DFT results

[r2SCAN+rVV10] ε-molybdic oxide, sheet, 2 layers: hole mass (harmonic mean over directions) = 1.156 m_e
[DFT (PBE)] ScAuGe (100) (space group No. 129), 7.1 Å film: density of states within about 0.2 eV of the Fermi level = 0.730 states/eV per atom
[DFT (PBE)] Si6CGe5 (space group P3m1), Sb substituting for Ge (site 1 of 5), 1 in 15: density of states within about 0.4 eV of the Fermi level = 0.110 states/eV per atom
[PBE+D3(BJ)] Cd₄TeSSe₂ (space group No. 8) (remark: doubtful: it includes the strain energy of another functional's geometry): energy of mixing from Cd2SSe and Cd2TeSe in the Cm structure = 11.89 meV/atom
[DFT (PBEsol)] MgCdZnO₃ (space group No. 8): electron effective mass = 0.17 electron masses
[DFT (PBEsol)] Sc₃InN₄ (112̄0) (space group No. 166), 8.0 Å film: surface energy = 2.58 J/m²
[DFT (PBE)] Li₂TaSbN₄ (010) (space group No. 12), 4.6 Å film: surface energy = 1.83 J/m²
[DFT (PBE)] CdHg₄Se₅ (100) (space group No. 119), 8.9 Å film: electron affinity = 4.77 eV
[DFT (PBEsol)] chalcopyrite copper indium selenide (space group No. 122), silicon substituting for indium (Si_In), 1 in 8: substitution energy = 1.46 eV
[DFT (PBEsol)] Ti₄CN₃ (space group No. 166): volume = 9.5 Å³ per atom
[PBE+D3] In₆AsSb₅ (space group No. 8): volume = 34.7 Å³ per atom
[LAK] B4C (space group Cm): calculated band gap = 3.37 eV; vs measured: B4C (rhombohedral, R-3m): band gap = 2.1 eV (298 K, listed as direct)
[DFT (PBEsol)] HfTa₂C₃ (space group No. 164): elastic constant C33 = 565.0 GPa, elastic constant C44 = 258.6 GPa
[DFT-LDA] aluminum trifluoride, sheet: electron affinity = 2.28 eV
[RPBE] LiAgCl2 (space group P4/mmm) (remark: doubtful: it includes the strain energy of another functional's geometry): formation energy = -1.01 eV per atom
[DFT (PBEsol)] LiNbO3-type zinc metagermanate (space group No. 161): mean electronic relative permittivity = 4.793, long-wavelength refractive index (mean over directions) = 2.189
[DFT (PBE)] cubic BAs (space group F-43m), (110) surface, 20.4 Å film: mean distance to the nearest neighbour = 2.065 Å, distance between the film's outermost nuclei = 19.04 Å, shortest distance between two atoms = 2.008 Å
[DFT (PBEsol)] Ba₄Zr₂HfPbO₁₂ (space group No. 139): volume = 14.8 Å³ per atom
[HSE06+D3(BJ)] rock-salt lutetium(III) nitride (001), 11.9 Å film: calculated smallest direct gap = 1.139 eV; vs measured: bulk LuN (Fm-3m): smallest direct gap = 1.55 eV (optical absorption edge)
[DFT (r2SCAN)] Co3Ni3P4 (space group Pmm2), neutral Ni vacancy (11-fold site), 30-atom cell (remark: doubtful: the average over energy may be far from the value at the Fermi level itself, and can even change the other way): density of states within about 0.4 eV of the Fermi level = 0.405 states/eV per atom
[SevenNet-0 (machine-learned potential)] HfPtBi (110) (space group No. 107), 4.8 Å film: surface energy = 0.76 J/m²
[DFT-LDA] Bi₂OS₂ (space group No. 129) (remark: doubtful: the k-points may have missed a band edge, or a crossing of bands): calculated smallest direct gap = 0.922 eV; vs measured: optical gap = 0.99 eV (from a Tauc plot that assumes a direct transition, at an unstated temperature, by diffuse reflectance, on a powder)
[vdW-DF-cx] NbGe2 (space group P3212), neutral Nb vacancy, 27-atom cell: density of states within about 0.4 eV of the Fermi level = 0.366 states/eV per atom
[DFT (PBE)] wurtzite beryllium monoxide (101̄0), 18.7 Å film: ionization energy = 6.84 eV
[DFT (PBEsol)] Sr2CaMgF8 (space group I4/mmm): volume = 13.8 Å³ per atom
[MEAM (force field)] Li₃Mg₅ (space group No. 229): shear modulus (Hill average) = 12.27 GPa, Young's modulus (Hill average) = 30.46 GPa, elastic constant C11 = 28.81 GPa, elastic constant C12 = 15.02 GPa, elastic constant C44 = 18.04 GPa, highest zone-centre vibration of the computed cell = 288.4 cm⁻¹
[DFT (PBEsol)] AlB2-type niobium diboride (space group No. 191): density of states within about 0.4 eV of the Fermi level = 0.318 states/eV per atom
[PBE+D3(BJ)] WVS4 (space group C2/m): mean spacing of the layers = 5.898 Å
[PBE+D3+U] wurtzite zinc monoxide (101̄0), 11.2 Å film (remark: doubtful: it includes the strain energy of another functional's geometry): surface energy = 1.24 J/m²
[MACE-MPA-0 (machine-learned potential)] TcNi₃ (space group No. 221): bulk modulus = 197 GPa
[DFT (PBEsol)] ZrTi2NbN4 (space group R3m), (11-20) surface, 7.7 Å film: calculated band gap = 0.00 eV
[DFT (PBEsol)] ScAlTa₂O₈ (space group No. 44), niobium substituting for tantalum (Nb_Ta) (site 2 of 2), 1 in 6: lattice constant a = 6.593 Å, lattice constant b = 6.619 Å, lattice constant c = 6.094 Å, mean distance from the doped site to its 6 nearest neighbours = 1.991 Å, change in volume per atom = -0.122 %